Calculated properties

monoclinic ZrO2 (space group P21/c), +3% biaxial strain in the (001) plane by DFT (PBEsol) -> calculated band gap E_g 3.50 eV; vs lab value: unstrained ZrO2 (P21/c): band gap = 5.5 eV
tetragonal MnIr (space group P4/mmm), under uniaxial strain of -3% in the [110] direction by DFT-LDA -> average Poisson strain 1.007 %
monoclinic ZrSSe (space group C2) by PET-OMAD-S (machine-learned potential) -> formation energy -1.46 eV atom⁻¹
monoclinic ordered Ge0.5Si0.5O2 (space group P2), in the TiSiO4 lattice by PBEsol0 -> calculated min. direct gap 5.864 eV